Cu2MgGeTe4 [I-42m]
functional: a search for surface states (r²SCAN)
remark: a narrow gap among heavy atoms, without spin-orbit coupling
theoretical extension of empty surface states into the gap from the conduction band edge: 0.00 eV
theoretical extent of occupied surface states into the band gap: 0.00 eV
theoretical total in-gap energy width of surface states: 0.00 eV

Cu8Al7VO16 [R-3m]
functional: B3LYP
magnetic moment per atom: 0.00 μB/atom

scheelite-type LuVO4
functional: DFT-HSE06
theoretical Eg (direct): 4.33 eV
density: 7.06 g/cm3
energy relative to competing phases: 44 meV atom⁻¹
experiment: LuVO4 (I41/amd): band gap = 3.87 eV (luminescence excitation spectra); LuVO4 (zircon type, I41/amd): density = 6.23 g/cm³

NaTlBaO3 [C2/c], (110) surface
functional: DFT-r2SCAN
surface energy σ: 0.60 J m-2

Sc10In3Te3 [P-62m], (10-12) surface
functional: r²SCAN+rVV10
surface energy σ: 1.18 J m-2

GeSiO4 [I-4], (110) surface
functional: DFT-r2SCAN
remark: may be polar
surface energy σ: 1.71 J m-2

ThFeAsN [P4/nmm], magnesium at an interstitial site
functional: DFT-r2SCAN
net cell magnetic moment change ΔM for one added Mg atom: 2 μB

CaGa2S4 [Cccm]
functional: r²SCAN+rVV10
shear modulus of elasticity: 29 GPa
modulus of elasticity: 71 GPa

HfGe [Pnma], (210) surface, slab: large
functional: RPBE
RPBE-calculated adsorption energy E_ads for OH: -1.08 eV

Mg4Te3S [Pmm2], sodium at an interstitial site
functional: r²SCAN+rVV10
volume change on inserting one Na atom: 12.1 Å3
net cell magnetic moment change ΔM for one added Na atom: 0.00 μB

Cu3TaTeSe3 [R3m]
functional: HSE06+D3
magnetic moment per atom: 0.00 μB/atom

In4AsSe3 [I4/mmm], (112) surface
functional: PET-MAD, on structures that it relaxed and DFT didn't
remark: on (112), O next to In, H to As
Ea(H2O(g) dissociative adsorption, MLIP//MLIP): 0.33 eV
energy barrier for H2O(ads) dissociation from a machine learning force field (MLFF), with structures optimised by the same model: 0.78 eV
ETS for H2O dissociation (relaxed and evaluated with an ML potential): 0.329 eV
dissociative adsorption energy of H2O with fragments on neighboring sites, relaxed and evaluated with a machine-learned potential: 0.10 eV

Nb2C [P-3m1], dilute limit of Yb doping
functional: DFT-r2SCAN
heat of solution of ytterbium on the niobium sublattice: 1.58 eV
ΔH_sol(Yb on Nb site) at saturation: 1.58 eV
volume change per Yb atom substituting for Nb: 5.3 Å3

Sr2NiMoO6 [I4/m]
functional: r²SCAN+U
O vacancy formation energy E_vac at the surface: 2.81 eV

KBa2Pd [P-3m1]
functional: r²SCAN+rVV10
shear modulus of elasticity: 4 GPa
modulus of elasticity: 11 GPa

Ni16GeP5 [P-1], (-111) surface, nonmagnetic calculation
functional: DFT-r2SCAN
surface energy σ: 1.79 J m-2

CsScS2 [R-3m]
functional: DFT-HSE06
theoretical Eg (direct): 3.45 eV
theoretical fundamental gap including spin–orbit effects: 2.55 eV

Mg3Zn3Ga8 [Immm], (112) surface
functional: DFT-r2SCAN
E_vac − EF: 4.08 eV

LiHg2AlTe4 [Pmn21]
functional: DFT-HSE06
theoretical band-gap energy: 1.58 eV

Mn11Pd21 [P4/mmm], (111) surface
functional: DFT-r2SCAN
remark: on the MnPd3 side of (111), S next to Mn and Pd, H to Pd
E_ads(dissociated H2S, adjacent fragments, r2SCAN): -1.54 eV

Li3FeAl2O6 [C2/m]
functional: DFT-HSE06
theoretical band-gap energy: 3.83 eV

Am2CoAl4Ge2 [I4/mmm]
functional: DFT-r2SCAN
shear modulus of elasticity: 52 GPa
modulus of elasticity: 128 GPa

TiAl2 [Cmmm]
functional: DFT-r2SCAN
minimum swap energy ΔE_swap over pairs of unlike atoms: 1.60 eV

Cu12As4S13 tennantite
functional: DFT-r2SCAN
remark: the magnetic order is undecided
magnetic moment per atom: 0.06 μB/atom